DFT results

[PET-OMAD-S (machine-learned potential)] K2AgP in Cmcm (remark: without LO-TO splitting): highest-frequency Γ mode without LO–TO splitting = 298 cm⁻¹
[PET-OMAD-S (machine-learned potential)] rock-salt barium selenide in Fm-3m, at 1.5 GPa (remark: without LO-TO splitting): highest-frequency Γ mode without LO–TO splitting = 115 cm⁻¹ [lab value: BaSe (Fm-3m) at ambient pressure: highest zone-centre phonon 100 cm⁻¹ (infrared reflection TO mode)]
[GGA-PBE] L12 TiPd3 in Pm-3m, on the lattice of TiZn3 (remark: without LO-TO splitting): highest-frequency Γ mode without LO–TO splitting = 206 cm⁻¹
[GGA-PBEsol] cubic potassium fluorosilicate in Fm-3m (remark: without LO-TO splitting): highest-frequency Γ mode without LO–TO splitting = 724 cm⁻¹ [lab value: highest zone-centre phonon 722 cm⁻¹ (cubic, powder, infrared and INS)]
[PET-OMAD-S (machine-learned potential)] KMgH3 in Pm-3m (remark: without LO-TO splitting): highest-frequency Γ mode without LO–TO splitting = 1218 cm⁻¹
[PET-OMAD-S (machine-learned potential)] GaInSbP3 in P3m1 (remark: without LO-TO splitting): highest-frequency Γ mode without LO–TO splitting = 317 cm⁻¹
[PET-OMAD-S (machine-learned potential)] hcp Sc in P63/mmc (remark: without LO-TO splitting): highest-frequency Γ mode without LO–TO splitting = 190 cm⁻¹ [lab value: highest zone-centre phonon 230.5 cm⁻¹ (inelastic neutron scattering)]
[GGA-PBE] rock-salt RbH in Fm-3m (remark: without LO-TO splitting): highest-frequency Γ mode without LO–TO splitting = 394 cm⁻¹